{"formula": "Fe₂NbZr", "sg": "P4/mmm", "xc": "PBEsol", "lowest ω_opt(Γ) (< 0 if imaginary) [cm-1]": 105.5}
{"formula": "AlZn₂Zr", "sg": "P4/mmm", "xc": "SOGGA", "ΔH_f [eV per atom]": -0.19}
{"formula": "HfSiO4", "sg": "I41/amd", "case": "-1% biaxial strain in the (100) plane", "xc": "LDA", "strain energy [meV/atom]": 4.179, "mean in-plane normal stress in the tension-positive convention [GPa]": -6.196}
{"formula": "antimony (Sb)", "sg": "C2/m", "xc": "HSE06+D3(BJ)", "volume per atom [Å3/atom]": 28.6, "experiment": "Sb (R-3m): volume = 30.21 Å³/atom (299 K, diffraction)"}